{"formula": "Zr6Nb", "sg": "R-3", "xc": "r2SCAN+SOC", "volume [Å³ per atom]": 22.4}
{"formula": "orthorhombic YRuIr", "sg": "Imma, no. 74", "case": "biaxially strained by +3% in the (001) plane", "xc": "DFT (r2SCAN)", "calculated band gap [eV]": 0.00}
{"formula": "rhombohedral AuCu3", "sg": "R-3m, no. 166", "xc": "DFT (PBEsol)", "volume [Å³ per atom]": 12.8, "expt.": "AuCu3 (Pm-3m): volume 13.08 Å³/atom (diffraction)"}
{"formula": "monoclinic Cu2SbPS8", "sg": "C2, no. 5", "xc": "PBEsol+DMFT", "largest lasting moment of a d shell in the paramagnet [μB]": 0.000, "largest instantaneous moment of a d shell [μB]": 0.587}
{"formula": "monoclinic ZnCdSn3O8", "sg": "Cm, no. 8", "xc": "MACE-MPA-0 (machine-learned potential)", "formation energy [eV per atom]": -1.64}
{"formula": "tetragonal TiCu2Ni2", "sg": "I4/mmm, no. 139", "case": "in the unit cell of TiCu2Al2", "xc": "MACE-MPA-0 (machine-learned potential)", "remark": "without LO-TO splitting", "highest zone-center phonon [cm⁻¹]": 180}
{"formula": "orthorhombic NbRu7", "sg": "Fmm2, no. 42", "xc": "DFT (PBEsol)", "lowest optical phonon at the zone centre (negative if imaginary) [cm⁻¹]": 131.8, "electron-phonon coupling constant λ": 0.592, "electrons' mean free path at 300 K [nm]": 4.976}
{"formula": "trigonal AgGaPH", "sg": "P3m1, no. 156", "case": "in the unit cell of KGaPH", "xc": "DFT (PBEsol)", "lowest optical phonon at the zone centre (negative if imaginary) [cm⁻¹]": 49.06}